First-principles data

[WC] ZrAs (zirconium monoarsenide) in P6_3mc, #186: electronic DOS in a window of about ±0.2 eV centered on the Fermi energy = 1.728 states/eV per atom, average vF = 1.660 10⁵ m/s
[r2SCAN] ordered BaAl2Si1.5Sn0.5 in P-4m2, #115: electronic DOS in a window of about ±0.2 eV centered on the Fermi energy = 0.344 states/eV per atom
[r²SCAN+rVV10] L12-ordered Fe3Pt: electronic DOS in a window of about ±0.2 eV centered on the Fermi energy = 0.942 states/eV per atom, average vF = 3.134 10⁵ m/s, spin polarization around the Fermi energy = -78.34 %, largest local spin magnetic moment μ_spin = 3.076 μB [observed: ordered moment = 2.7 μB (for Fe)]
[optB88-vdW] Ba2SbZnN in P4/mmm (remark: doubtful): electronic DOS in a window of about ±0.2 eV centered on the Fermi energy = 0.624 states/eV per atom